Computed values

## Ga2TeS in R-3m
LDA results
elastic-constant Debye temperature TD: 247.3 K

## orthorhombic VB (vanadium monoboride) in Cmcm, No. 63, in the unit cell of MoB
r²SCAN+rVV10 results
density of electronic states g(E) within roughly 0.2 eV on either side of the Fermi level: 0.350 states/eV per atom
mean Fermi velocity ⟨vF⟩: 3.538 10⁵ m/s

## Al4SiO8 in C2/m, at 1.5 GPa
revTPSS results
harmonic mean of the directional hole effective masses: 5.123 m_e

## Mg2SnSe6S, sheet
HSE06 results
remark: doubtful
IP: 6.74 eV

## chalcopyrite CuGaSe2 in I-42d, at 6 GPa
SevenNet-0 (machine-learned potential) results
remark: without LO-TO splitting
highest-frequency Γ mode without LO–TO splitting: 250 1/cm
experiment: CuGaSe2 (I-42d) at ambient pressure: highest zone-centre phonon 257 cm⁻¹ (polarised infrared reflectivity)

## BCT-zinc(II) oxide, biaxial ε∥ = +3%, (001) plane
PET-MAD-S 1.6 (machine-learned potential) results
cell volume per atom: 12.7 Å^3/atom
experiment: unstrained ZnO (P63mc): volume 11.80 Å³/atom (diffraction)

## Zr2Sn2SSe7, sheet, +2.4% uniaxial strain in its plane, at right angles to a shortest lattice vector
WC results
workfunction: 5.91 eV

## orthorhombic NiPtGeSi in Pmn2_1, No. 31, biaxial ε∥ = -1.2%, (001) plane
PET-OMat-S (machine-learned potential) results
cell volume per atom: 14.4 Å^3/atom

## monoclinic LuNbO4 (lutetium niobate) in P2_1, No. 4
GGA-PBE results
formation energy per atom: -3.07 eV/atom

## La2YAlO6 in P4/mmm
LAK results
formation energy per atom: -3.44 eV/atom

## TlYS2 in R-3m
GW (G0W0 from PBEsol) results
calculated minimum direct energy gap: 3.355 eV

## monoclinic AlGa2YN4 in Pm, No. 6
PET-OMAD-S (machine-learned potential) results
remark: without LO-TO splitting
highest-frequency Γ mode without LO–TO splitting: 754 1/cm

## trigonal Mo4S5Se3 in P3m1, No. 156
HSE06@PBE results
calculated minimum direct energy gap: 1.202 eV

## tetragonal Zn2SeTe in P-4m2, No. 115
PET-MAD-S 1.6 (machine-learned potential) results
cell volume per atom: 25.5 Å^3/atom

## cubic ZnSO4 (zinc sulphate) in F-43m, No. 216
r²SCAN results
calculated minimum direct energy gap: 5.016 eV

## tetragonal Cr5Sr3Ba2O15 in P4mm, No. 99
r²SCAN results
magnetic moment: 0.13 μ_B/atom

## orthorhombic CoSrKO3 in Cmce, No. 64
r²SCAN results
magnetic moment: 0.00 μ_B/atom

## orthorhombic SnSiO4 in Pmmm, No. 47
GGA-PBE results
formation energy per atom: -1.89 eV/atom

## rhombohedral Bi2SnZn in R3m, No. 160
GGA-PBE results
density of electronic states g(E) within roughly 0.2 eV on either side of the Fermi level: 0.152 states/eV per atom
mean Fermi velocity ⟨vF⟩: 6.021 10⁵ m/s

## ScGaN2 in R-3m, +0.5% biaxial strain in the (10-10) plane
GGA-PBE results
static dielectric constant: 56.3

## willemite-II Si3N4 in I-43d, at 8 GPa
WC results
cell volume per atom: 9.4 Å^3/atom
experiment: Si3N4 (P63/m) at ambient pressure: volume 10.40 Å³/atom (295 K, diffraction)

## orthorhombic CuMg2O3 in Immm, No. 71
BLYP results
remark: doubtful
formation energy per atom: -2.20 eV/atom

## orthorhombic Cu3Co in Pmmm, No. 47
MEAM (force field) results
frequency of the lowest Γ-point optical mode (negative values denote imaginary frequencies): 115.6 1/cm

## Ti2SiGe in C2/m
LDA results
frequency of the lowest Γ-point optical mode (negative values denote imaginary frequencies): 39.68 1/cm

## hexagonal SnLa2N2S2 in P-6m2, No. 187, at a pressure of 1 GPa
revPBE+D3(BJ) results
calculated band gap Eg: 0.00 eV

## Rb4MgFe3F12 in C222
r²SCAN results
largest on-site spin moment: 3.730 Bohr magnetons

## monoclinic La2Si2O7 (lanthanum disilicate) in P2_1/m, No. 11
r²SCAN results
harmonic mean of the directional hole effective masses: 1.876 m_e

## anti-CdCl2-type caesium oxide in R-3m, No. 166, biaxial ε∥ = -0.75%, (0001) plane
GGA-PBEsol results
harmonic mean of the directional hole effective masses: 2.268 m_e
strain energy per atom: 0.440 meV per atom
average in-plane stress (tensile positive): -0.220 GPa

## GaAl3O6 in Cm
HSE06@PBE results
calculated minimum direct energy gap: 5.844 eV
experiment: GaAl3O6 (alloy, R-3c): band gap 7.88 eV (film, XPS energy-loss onset)

## trigonal SrBa2O3 in P-3m1, No. 164, at a pressure of 3 GPa
GGA-PBE results
remark: without LO-TO splitting
highest-frequency Γ mode without LO–TO splitting: 410 1/cm

## tetragonal BiSn in I-4m2, No. 119, biaxial ε∥ = +3.6%, (100) plane
GGA-PBEsol results
cell volume per atom: 30.0 Å^3/atom

## tetragonal CaSrPCl in P4/mmm, No. 123
WC results
remark: doubtful: the gap is so narrow that the bands may be crossed or inverted
calculated minimum direct energy gap: 0.072 eV